GGA-PBE predicts that fcc Ga has a volume of 18.8 A^3/atom. In the lab, Ga (Cmcm) shows a volume of 18.63 Å³/atom (220 K, diffraction). HSE03 gives a two-dimensional (2D) nanosheet of In$_{2}$SSe (isotropic in-plane strain of -1%) a calculated minimum direct band gap of 2.443 eV.